First-principles data

When AgAlSiTe4 (space group I-4) is calculated with PBEsol, the static relative permittivity is 12.7.
When rhombohedral Ti2Se3 (space group R-3c, rhombohedral) ((0001)-plane biaxial strain: +1%) is calculated with HISS, the volume is 21.2 Å^3/atom.
When SiP (space group R3m) (+3% uniaxial strain along [1-100], other dimensions held) is calculated with r2SCAN+D3(BJ), the strain energy per atom is 10.42 meV/atom and the uniaxial stress (tension positive) is 5.414 GPa.
When trigonal TiSnTe4 (space group P3m1, trigonal) ((0001)-plane biaxial strain: +1.5%) is calculated with r2SCAN+rVV10, the electronic density of states near the Fermi level (within about 0.2 eV) is 0.442 states/eV per atom, the strain energy per atom is 2.974 meV/atom and the average in-plane stress (σxx + σyy)/2 (tensile > 0) is 1.128 GPa.
When tetragonal MgZnTe2 (space group P-4m2, tetragonal) ([001] axis strained by +2.4%, remaining dimensions unchanged) is calculated with PET-MAD-S 1.6 (machine-learned potential), the strain energy per atom is 3.293 meV/atom and the uniaxial stress (tension positive) is 1.398 GPa.
We ran N12 on cubic TiRuAl2 (space group Fm-3m, cubic) (in the unit cell of TiAgAl2) and found that its magnetization M is 0.00 μ_B/atom.
When tetragonal FePt2Ni (space group P4/mmm, tetragonal) is calculated with HSE06, the volume is 13.8 Å^3/atom.
When monoclinic Ta2RuCN2 (space group Pm, monoclinic) is calculated with MS-PBEl, the ΔHf is -0.11 eV/atom.
When tetragonal Mg2Pt5Cu (space group I4/mmm, tetragonal) is calculated with r2SCAN, the volume is 14.8 Å^3/atom.
We ran r2SCAN+SOC on hexagonal MoRu3 (space group P6_3/mmc, hexagonal) and found that its electronic density of states near the Fermi level (within about 0.2 eV) is 0.985 states/eV per atom.
We ran r2SCAN+rVV10 on orthorhombic Rb3I2Cl (space group Cmcm, orthorhombic) and found that its me* is 0.37 m₀.
As measured, ZnGeN2 (Pna21) has a volume of 11.40 Å³/atom (diffraction). When rhombohedral ZnGeN2 (space group R3m, rhombohedral) is calculated with r2SCAN, the volume is 11.5 Å^3/atom.
When orthorhombic GeTe2 (space group Pbcn, orthorhombic) ([100]–[001] shear strain: +4.5%) is calculated with LDA, the strain energy per atom is 3.986 meV/atom and the shearing stress (τ) is 1.024 GPa.
We ran r2SCAN+rVV10 on L12 TiPd3 ((111)-plane biaxial strain: +1.5%) and found that its average band velocity magnitude at EF is 2.241 10⁵ m/s, its strain energy per atom is 7.779 meV/atom and its average in-plane stress (σxx + σyy)/2 (tensile > 0) is 5.659 GPa.
As measured, unstrained SiO2 (P42/mnm) has an optical gap of 8.75 eV (single crystal, 290 K, optical absorption threshold). When monoclinic SiO2 (space group P2_1/c, monoclinic) ((100)-plane biaxial strain: -0.75%) is calculated with PBEsol, the theoretical smallest direct gap is 5.630 eV.
We ran r2SCAN on orthorhombic CaLaSi2 (space group Pmc2_1, orthorhombic) and found that its ΔHf is -0.69 eV/atom.
When rhombohedral Mg3ZnS2Se2 (space group R3m, rhombohedral) is calculated with PBEsol, the lowest optical-branch frequency at the BZ center (negative for an imaginary mode) is 38.15 cm-1, the average electronic part of the relative permittivity is 4.936, the zero-frequency electronic refractive index (directional average) is 2.222 and the refractive index difference ne − no is -0.031.
We ran PET-OMat-S+D3(BJ) (machine-learned potential) on tetragonal BeZnTe2 (space group I-42d, tetragonal) and found that its volume is 24.8 Å^3/atom.
When Si-III (uniaxial strain ε = +1.5% along [001]) is calculated with MACE-MPA-0 (machine-learned potential), the lowest optical-branch frequency at the BZ center (negative for an imaginary mode) is 116.2 cm-1.
We ran PBEsol on monoclinic CaO2 (space group C2/c, monoclinic) and found that its theoretical electronic band gap is 3.10 eV.
We ran PET-MAD-S 1.6 (machine-learned potential) on tetragonal Cd2HgZnTe4 (space group P-4m2, tetragonal) and found that its lowest optical-branch frequency at the BZ center (negative for an imaginary mode) is 26.04 cm-1, its Tr(κL)/3 at room temperature is 1.933 W/(m·K), its in-plane (⊥ c) lattice thermal conductivity at room temperature is 2.157 W/(m·K), its c-axis phonon thermal conductivity κph at room temperature is 1.487 W/(m·K) and its average κL at room temperature (isotopically pure) is 1.958 W/(m·K).
We ran PET-OMAD-S (machine-learned potential) on MgZn4O5 (space group I4/mmm) (+0.75% biaxial strain in the (100) plane) and found that its strain energy per atom is 1.075 meV/atom and its average in-plane stress (σxx + σyy)/2 (tensile > 0) is 2.338 GPa.
When ZnSnP2 (space group R3m) (on the lattice of ZnSnAs2) is calculated with PET-MAD-S 1.6 (machine-learned potential), the lowest optical-branch frequency at the BZ center (negative for an imaginary mode) is 67.45 cm-1.
When rhombohedral CaZn2SeO6 (space group R3, rhombohedral) is calculated with MACE-MPA-0+D3(BJ) (machine-learned potential), the shear modulus (VRH average) is 52.14 GPa, the VRH Young's modulus is 139.1 GPa, the stiffness matrix element C11 is 237.8 GPa, the stiffness matrix element C12 is 122.0 GPa, the stiffness matrix element C13 is 95.01 GPa and the stiffness matrix element C33 is 178.2 GPa.